At the optB88-vdW level, Te on the Se site (Te_Se) (site 4 of 7) in TaW3SSe7 [#8] (doped with 14.3% tellurium) shows a density of states within about 0.4 eV of the Fermi level of 0.308 states/eV per atom. According to N12-SX, Cd2HgS3 [#36] has a calculated smallest direct gap of 1.631 eV. Experiment gives bulk Pb0.8Sn0.2S (alloy, Pnma) a band gap of 1.22 eV (295 K, diffuse reflectance). According to DFT-HSE06, the Pb4SnS5(110) surface [#87] (6.6 Å thick film) has a calculated band gap of 1.47 eV. At the DFT-PBEsol level, Au7ZnIn2Sb2 [Fmmm] (remark: doubtful: it relaxed to a cell whose proportions differ from the given one's by over 8%) shows a density of states within about 0.4 eV of the Fermi level of 0.357 states/eV per atom.